orthorhombic CsCdF2I (space group Pmmm), +1% (001) biaxial strain; PET-OMat-S (machine-learned potential); volume: 28 Å³ per atom
InP (indium monophosphide), uniaxial strain ε = -1.5% along [110]; PET-OMat-S (machine-learned potential); volume: 26 Å³ per atom [observed: unstrained InP (F-43m): volume 25.41 Å³/atom (diffraction)]
Eu2Rh4Pt3In16 (space group Cmmm); PBE+U; volume: 23 Å³ per atom
orthorhombic Si7C4Ge3 (space group Imm2); MACE-MPA-0 (machine-learned potential); volume: 14 Å³ per atom
rhombohedral LaYCr2O6 (space group R3), uniaxial strain ε = +2% along [0001]; PBE; volume: 12 Å³ per atom
3R-MoS2 (space group R3m); PBE+D3(BJ); volume: 17 Å³ per atom [observed: volume 17.61 Å³/atom (diffraction)]
HfSnS4 (space group Cmmm), at 1.5 GPa; PBEsol; volume: 22 Å³ per atom
tetragonal YNbO4 (yttrium orthoniobate) (space group P-4m2), 5 GPa; PBEsol; volume: 11 Å³ per atom [observed: YNbO4 (C2/c) at ambient pressure: volume 12.36 Å³/atom (diffraction)]